orthorhombic NbW in No. 65, (111) surface / r2SCAN / WF 4.60 eV
o-YMO / r2SCAN / bulk modulus 172 GPa
In2GeS4 in C2/m / r2SCAN / modulus of elasticity in shear 28 GPa / modulus of elasticity 73 GPa
Ti₂SiC MAX phase, interstitial N atom / PBEsol / ΔV on adding one N atom 5.4 Å3 / M_tot(host cell + one N atom) − M_tot(host cell) 0.00 Bohr magnetons
orthorhombic Zn₂SnSiN₄ in No. 31, In on the Si site / r²SCAN, against HSE06's band edges / acceptor ionization energy 0.55 eV / deepest defect level measured from the nearest band edge 0.55 eV
orthorhombic LiCe₃S₆ in No. 36, (111) surface / r²SCAN+rVV10 / surface formation energy 0.67 J m-2
hexagonal Y₅Ge₃ in No. 193 / r²SCAN+rVV10 / calculated bandgap 0.00 eV; vs expt.: band gap = 0 eV (metallic, no gap)
TmAuGa2 in Cmcm, (110) surface / learned potential, on a structure that it relaxed and DFT didn't / adsorption energy of CO predicted by a machine-learned interatomic potential on its own optimized structure, with no DFT optimization -0.55 eV
tetragonal YZrGe in No. 139 / r2SCAN / magnetic moment per atom 0.25 μB per atom
trigonal GaSiSe₃ in No. 162 / r²SCAN+rVV10 / hydrogenic donor ionization energy ED 9.6 meV / orbit radius of a donor electron in the hydrogenic model 52.1 Å / static dielectric constant for point-charge screening 14.8
Pb3Bi2Te6 in R-3m, (0001) surface / HSE06, as a correction to r²SCAN+rVV10 / ionization potential from the HSE06 hybrid functional 5.29 eV / EA (HSE06) 4.29 eV
hexagonal Zr₆NiGa₂ in No. 189 / r²SCAN+rVV10 / V/N 19.8 Å³ per atom
monoclinic Sr₃Fe₂TeO₉ in No. 12 / r2SCAN / magnetic moment per atom 0.00 μB per atom
hexagonal LaIr₂P in No. 180, (101̄1) surface / r2SCAN / r²SCAN adsorption energy of H₂O -1.02 eV / r²SCAN adsorption energy of NH₃ -1.08 eV / r2SCAN adsorption energy difference (H₂O minus NH₃) 0.057 eV
triclinic Ca₇Sn₁₆TaO₃₂ in No. 1 / r²SCANh / V/N 15.3 Å³ per atom
monoclinic Fe₃Te₃O₉(TeO₃) in No. 14 / r²SCAN+U / magnetic moment per atom 0.00 μB per atom
tetragonal SrAg₂Si₂ in No. 139 / r2SCAN / V/N 20.2 Å³ per atom; vs expt.: volume = 20.11 Å³/atom (diffraction)
tetragonal AgCu₂GeTe₄ in No. 121, (213) surface / r²SCAN+rVV10 / surface formation energy 0.56 J m-2
triclinic Sr₂FeIrO₆ in No. 2, (001) surface / r2SCAN / WF 3.39 eV
rhombohedral TaSe in No. 166 / r²SCAN+rVV10 / V/N 21.0 Å³ per atom
LiSrN in P42/mmc / r2SCAN / V/N 18.0 Å³ per atom
rhombohedral Li₃Ag₃Sn₂ in No. 160 / r2SCAN / V/N 17.8 Å³ per atom
tetragonal Dy₂MgSi₂ in No. 127, (301) surface / r2SCAN / surface formation energy 1.45 J m-2
LaMg3 in Fm-3m / r2SCAN / calculated bandgap 0.00 eV; vs expt.: band gap = 0 eV (a metal, no gap)